First-principles data

According to LDA, the (010) surface of alpha-SnS [Pnma] (6.0 Å film) (remark: doubtful) has a calculated band-gap energy of 0.71 eV. Experimentally, bulk SnS (orthorhombic (GeS-type, Pnma)) has a band gap of 1.16 eV (single crystal, 20 K, x-polarised optical absorption).

According to vdW-DF2, neutral Se on the S site in a sheet of B6C3S2Se (36-site supercell) (remark: doubtful) has an ionisation energy of 4.96 eV.

According to r²SCAN, a (001) slab of hafnia [No. 61] (10.1-Å-thick slab) has a mean NN distance of 2.029 angstrom, a slab thickness between the outermost nuclei of 9.258 angstrom and a min. internuclear distance of 1.949 angstrom.

At the WC level, the (101) surface of Zr2Rh [I4/mcm] (10.5 Å film) shows a DOS near E_F (about ±0.2 eV) of 1.282 states/eV per atom.

According to r2SCAN+D4, copper(I) sulfate [No. 70] (remark: doubtful) has a reciprocal of the direction-averaged inverse hole effective mass of 2.444 m₀.

At the PET-OMAD-S (machine-learned potential) level, the Pt-Pd-Zn compound PtPdZn2 [No. 63] (remark: without LO-TO splitting) shows a highest phonon wavenumber at q = 0 (without LO–TO splitting) of 218 1/cm.

According to optB88-vdW, a (001) slab of Ca-Bi compound CaBi2 [No. 63] (4.5-Å-thick slab) has a work function of 3.82 eV.

According to LDA, δ-tungsten mononitride has a DOS near E_F (about ±0.2 eV) of 0.476 states/eV per atom and an avg. Fermi velocity v_F of 7.455 10⁵ m/s.

At the PBEsol level, a sheet of BiSb3Se6 shows an E_vac − E_CBM of 4.98 eV.

At the LDA level, orthorhombic calcium chloride [No. 58] shows a volume per atom of 25.8 Å³/atom. Measurements on it find a volume of 28.09 Å³/atom (diffraction).

At the CHGNet 0.3.0+D3(BJ) (machine-learned potential) level, a sheet of platinum disulfide [No. 164] (N = 5 layers) shows a cleavage energy of 0.68 J m-2.

At the r²SCAN level, Ga on the Ni site in nickel copper oxide NiCuO4 [No. 74] (substitution level 1/4) (remark: doubtful) shows a DOS near E_F (about ±0.4 eV) of 0.329 states/eV per atom and a spin polarisation near the Fermi level of 69.35 %.